First-principles data

InAuZr (F-43m) by TASK => computed band-gap energy 0.72 eV
SrMg2Ga2N4 (P4/m) by r2SCAN meta-GGA => computed band-gap energy 2.17 eV
AlSr3SbO7 (I4mm) by HSE06 hybrid DFT => computed band-gap energy 3.12 eV
orthorhombic perovskite RuPrO3 by HSE06 hybrid DFT (remark: 4f levels left out) => computed band-gap energy 1.63 eV
Zn2Ge2AsP3 (C2) by HSE06 hybrid DFT => computed band-gap energy 1.79 eV
LaBO3 (R-3c) by G0W0 with spin-orbit coupling => computed band-gap energy 7.10 eV
Ga2Cu2TeS3 (C2) by DD-r2SCANH with spin-orbit coupling => computed band-gap energy 1.73 eV
BiSc2Dy (Cmcm) by r2SCAN meta-GGA (remark: 4f levels left out) => computed band-gap energy 0.00 eV
AgCd2AlTe4 (I-4) by DD-RSH-CAM with spin-orbit coupling => computed band-gap energy 1.75 eV
wurtzite CdO (P6_3mc) by HSE06 hybrid DFT => computed band-gap energy 1.10 eV [lab value: CdO (Fm-3m): band gap = 0.8 eV]
Ca2GeO4 (P2_1/c) by HSE06 hybrid DFT => computed band-gap energy 5.54 eV
ZnCdMg2O4 (I-42m) by r2SCAN meta-GGA => computed band-gap energy 1.91 eV
InSn2Sb (I-42d) by HSE06 hybrid DFT => computed band-gap energy 0.00 eV
VZrC2 (R-3m) by r2SCAN meta-GGA => computed band-gap energy 0.00 eV
In2MgTe4 (I-4) by r2SCAN+rVV10 => computed band-gap energy 1.70 eV
Ga5AgS8 (P-4) by HSE06 hybrid DFT => computed band-gap energy 2.12 eV
TiO5S (Pna2_1) by HSE06 hybrid DFT => computed band-gap energy 4.21 eV
Ti4ZrPb5O15 (Cmm2) by HSE06 hybrid DFT => computed band-gap energy 3.32 eV
Rb3MgH5 (I4/mcm) by HSE06 hybrid DFT => computed band-gap energy 4.02 eV
AlZn2AgSe4 (I-42m) by TASK => computed band-gap energy 2.62 eV
Zn2GeSe4 (I-4) by HSE06 hybrid DFT => computed band-gap energy 2.02 eV
HfIn2O5 (Pnma) by TASK => computed band-gap energy 3.20 eV
La4Se7S (P1) by an optimally tuned hybrid with spin-orbit coupling => computed band-gap energy 0.77 eV
KScP4O12 (C2/c) by HSE06 hybrid DFT => computed band-gap energy 6.64 eV